Si3GeSn2 (P3m1) / PET-OMat-S (machine-learned potential) / elastic constant C44: 23.30 GPa / Poisson's ratio (Voigt–Reuss–Hill average): 0.319 / Vickers hardness predicted by an empirical model: 3.337 GPa / vL (polycrystal): 4.408 km/s / vt (polycrystal): 2.271 km/s / ΘD (elastic): 257.3 K
aluminium nitride (P6₃/mmc), initial structure: NiAs type / r2SCAN0 / calculated minimum direct band gap: 7.828 eV; vs lab value: AlN (F-43m): smallest direct gap 5.93 eV (film, spectroscopic ellipsometry)
ZrMnO₃ (R3c) / MACE-MPA-0 (machine-learned potential) (remark: not the ground state) / V/N: 13.1 Å³ per atom
ordered Ge₀.₇₅Si₀.₂₅ (P3m1) / PET-MAD-S 1.6 (machine-learned potential) (remark: without LO-TO splitting) / highest phonon wavenumber at q = 0 (without LO–TO splitting): 392 cm-1
ordered In₀.₅Al₀.₅P₀.₅Sb₀.₅ (P3m1) / GGA-PBE (remark: without LO-TO splitting) / highest phonon wavenumber at q = 0 (without LO–TO splitting): 392 cm-1
MnWO4 (P2/c), spins alternating (100) planes / GGA-PBEsol / V/N: 11.1 Å³ per atom; vs lab value: MnWO4 (P2/c): volume 11.58 Å³/atom (diffraction)
Nb₅Ta₂N₇ (C2/m) / MACE-MPA-0 (machine-learned potential) (remark: without LO-TO splitting) / highest phonon wavenumber at q = 0 (without LO–TO splitting): 561 cm-1
rhombohedral BaTiO3 (R3m), at 5 GPa / GW (G0W0 from LDA) / calculated minimum direct band gap: 4.288 eV; vs lab value: BaTiO3 (P4mm) at ambient pressure: smallest direct gap 3.05 eV (298 K, optical absorption)
magnesium telluride (F4̄3m) / PET-OMAD-S (machine-learned potential) / G_VRH: 9.08 GPa / Hill-averaged Young's modulus: 25.33 GPa / elastic constant C11: 46.53 GPa / elastic constant C12: 37.19 GPa / elastic constant C44: 14.13 GPa / Poisson's ratio (Voigt–Reuss–Hill average): 0.395
ordered NiSi₀.₂₅Ge₀.₇₅ (P2₁/m), -0.8% (010) biaxial strain / PET-OMat-S (machine-learned potential) / V/N: 13.2 Å³ per atom
ordered In₀.₅Ga₁.₅O₃ (R3), +2% (0001) biaxial strain / LDA / V/N: 10.4 Å³ per atom
ordered SnS₀.₂Se₀.₈ (Immm) / PET-MAD-S 1.6 (machine-learned potential) / frequency of the lowest Γ-point optical mode (negative values denote imaginary frequencies): -105.6 cm-1
TaMo3S6Se2 (Pm) / r²SCAN (remark: doubtful: it includes the strain energy of another functional's geometry) / formation energy from the elements: -0.97 eV/atom
VSiO₄ (I4₁md) / GGA-PBEsol / density: 4.535 g/cm³ / average nearest-neighbour interatomic distance: 1.778 Å / unit cell dimension a: 6.046 Å / cell parameter along the c axis: 5.731 Å / avg. NN distance at the V site (6 neighbors): 1.917 Å
HfSiC₂ (P6₃mc), +1.6% (0001) biaxial strain / SevenNet-0 (machine-learned potential) / V/N: 13.0 Å³ per atom
ordered Hf₀.₅Zr₀.₅SeTe (Pm) / PBE+D3(BJ) / minimum first-shell distance around Zr: 2.678 Å / longest Zr bond length in the first coordination shell: 2.899 Å
Hf₂LaKO₆ (Amm2), external pressure of 4 GPa / GGA-PBEsol / average electron effective mass: 0.57 mₑ
ordered Ga₀.₅Al₀.₅As₀.₅Sb₀.₅ (P3m1) / GGA-PBE / V/N: 26.8 Å³ per atom
AuPTe₂O₈ (P2) / GGA-PBEsol (remark: doubtful) / hole effective mass mh* harmonically averaged over directions: 1.238 mₑ
ordered Ge₀.₂₅Si₀.₇₅O₂ (Pmmm), +0.8% (001) biaxial strain / PET-OMAD-S+D3(BJ) (machine-learned potential) / energy relative to the unstrained structure: 2.455 meV/atom / mean in-plane stress σ∥ (positive = tensile): 6.051 GPa
SnSi₅Ge₆ (Cm) / PBE0@PBE / calculated energy band gap: 1.44 eV
InGaTe2 (I222), +0.8% biaxial strain in the (001) plane / MACE-MPA-0 (machine-learned potential) / energy relative to the unstrained structure: 0.580 meV/atom / mean in-plane stress σ∥ (positive = tensile): 0.370 GPa
Ni₃PtGe₄ (Pmc2₁) / SevenNet-0 (machine-learned potential) / G_VRH: 30.85 GPa / Hill-averaged Young's modulus: 85.91 GPa / Poisson's ratio (Voigt–Reuss–Hill average): 0.392 / vL (polycrystal): 4.271 km/s / vt (polycrystal): 1.798 km/s / ΘD (elastic): 248.8 K
TaCo2Al (P4/mmm) / GGA-PBE / density: 10.49 g/cm³ / average nearest-neighbour interatomic distance: 2.527 Å / unit cell dimension a: 2.808 Å / cell parameter along the c axis: 6.541 Å / avg. NN distance at the Ta site (12 neighbors): 2.716 Å